{"compound": "ordered WS0.75Se1.25", "space_group": "P3m1, No. 156", "system": "+2% biaxial strain in the (0001) plane, other dimensions held", "method": "rev-vdW-DF2", "electron effective mass [m_0]": 0.42}
{"compound": "ordered Hf0.25Zr0.75O2", "space_group": "P-4m2, No. 115", "system": "+0.8% biaxial strain in the (001) plane", "method": "DFT-r2SCAN", "electron effective mass [m_0]": 0.88}
{"compound": "La3Ti2N3O4", "space_group": "I-4m2, No. 119", "system": "-4.5% biaxial strain in the (001) plane, other dimensions held", "method": "DFT-PBEsol", "electron effective mass [m_0]": 0.35}
{"compound": "Ge3Si3N8", "space_group": "P-6", "method": "DFT-PBEsol", "electron effective mass [m_0]": 0.37}
{"compound": "ZnS", "space_group": "P63mc, No. 186", "system": "+2.25% shear strain between [1-100] and [0001]", "method": "DFT-PBE", "electron effective mass [m_0]": 0.17, "measured": "unstrained ZnS (F-43m): electron mass = 0.2 m_e (infrared cyclotron resonance in pulsed fields)"}
{"compound": "Cd3F2Br2Cl2", "space_group": "Fmmm", "system": "+1% uniaxial strain along [001], other dimensions held", "method": "DFT-PBE", "electron effective mass [m_0]": 0.30}
{"compound": "Janus SnSSe", "space_group": "P3m1", "method": "PBEsol+D3(BJ)", "electron effective mass [m_0]": 0.26}
{"compound": "ScGe2SbTe5", "space_group": "P3m1, No. 156", "method": "DFT-r2SCAN", "electron effective mass [m_0]": 0.21}